Computed values

Zn3Mg3Se2Te4 (space group Cm); DFT-r2SCAN (remark: doubtful: it includes the strain energy of another functional's geometry); E_form -0.87 eV/atom
tetragonal HgMgPd2Sr (space group I-4m2); DFT-PBEsol; lowest optical-branch frequency at the BZ center (negative for an imaginary mode) 72.57 cm-1
C10H10Fe (space group P21/c), at 3 GPa; HSE06+D3(BJ) (remark: without LO-TO splitting); top zone-centre optical mode 3318 cm-1; vs expt.: C10H10Fe (P21/c) at ambient pressure: highest zone-centre phonon 3105 cm⁻¹ (powder, 295 K, FTIR in KBr pellet)
FePdNi (space group C2/m); HISS; volume per atom 13.8 Å³ per atom
3R-CuO2Sc, ε_biax = +4.5% in the (0001) plane, all other strains zero; DFT-HSE06; calculated electronic band gap 3.66 eV; vs expt.: unstrained CuO2Sc (3-layer polytype, R-3m): optical gap 3.88 eV (powder, UV-vis absorption spectra)
hexagonal Se2Te4V3 (space group P-6m2); rVV10; volume per atom 25.4 Å³ per atom
orthorhombic AlPt2 (space group Pnma), +1.5% equibiaxial strain in (100); DFT-r2SCAN; calculated electronic band gap 0.00 eV
orthorhombic Cu7Ni2 (space group Immm), lattice parameters set to Ag2Cu7 values; DFT-PBEsol; avg. NN distance r_NN 2.555 angstrom; average of the 11 shortest interatomic distances from the Ni site 2.558 angstrom
tetragonal AgAu2Ba4CuO8 (space group I4/mmm), pressurized to 7.5 GPa; DFT-r2SCAN (remark: doubtful: the average over energy may be far from the value at the Fermi level itself, and can even change the other way); DOS near E_F (about ±0.4 eV) 0.518 states/eV per atom
tetragonal AlN4Sc2Y (space group P4mm); DFT-PBEsol; E_form -1.67 eV/atom
Sr3In4O9 (space group R32); SevenNet-l3i5 (machine-learned potential) (remark: without LO-TO splitting); top zone-centre optical mode 608 cm-1
NaCaLuH6 (space group P-6), +1.6% biaxial strain in the (11-20) plane; optB86b-vdW; calculated electronic band gap 3.14 eV